DFT-PBEsol predicts that NiSi (space group Pmmn) (-3% uniaxial strain along [001]) has a N(E) within ~0.2 eV of EF of 0.268 states/eV per atom, a Fermi-surface average of vF of 5.893 10⁵ m/s, a strain energy Es of 13.18 meV per atom and a uniaxial normal stress (compression negative) of -12.96 GPa.

DFT (LDA) gives Zn3Ti2Li3 (space group P4mm) a N(E) within ~0.2 eV of EF of 0.844 states/eV per atom.

DFT-PBE gives A15 Mo3Si (remark: doubtful) a N(E) within ~0.2 eV of EF of 0.511 states/eV per atom.

DFT-PBEsol gives fluorite-type GeO2 (remark: doubtful) a N(E) within ~0.2 eV of EF of 0.016 states/eV per atom.

DFT-PBEsol predicts that a two-dimensional structure of TaVAs2Br2 (isotropic in-plane strain of -1%) has a N(E) within ~0.2 eV of EF of 0.738 states/eV per atom, a near-EF spin polarization of -30.07 %, a largest on-site spin moment of 0.754 μ_B, a strain energy Es of 2.365 meV per atom and an avg. in-plane σ2D (tension > 0) of -1.012 N/m.

DFT-PBE gives PbHgO3 (space group R32) (remark: doubtful) a N(E) within ~0.2 eV of EF of 0.145 states/eV per atom.

WC gives cubic perovskite NbSrO3 (space group Pm-3m) (remark: doubtful) a N(E) within ~0.2 eV of EF of 0.234 states/eV per atom.

Measurements on Mo (Im-3m) find a shear modulus of 120 GPa (polycrystal, arc-cast), a Young's modulus of 330 GPa (bcc), a C11 of 460 GPa (bcc, single crystal, 298 K) and a C12 of 163 GPa (body-centered cubic, quoted earlier experiment). DFT (LDA) gives bcc Mo a N(E) within ~0.2 eV of EF of 0.619 states/eV per atom, a Fermi-surface average of vF of 8.158 10⁵ m/s, a shear modulus (VRH average) of 128.7 GPa, a Hill-averaged Young's modulus of 336.6 GPa, a stiffness matrix element C11 of 512.0 GPa and a stiffness matrix element C12 of 180.4 GPa.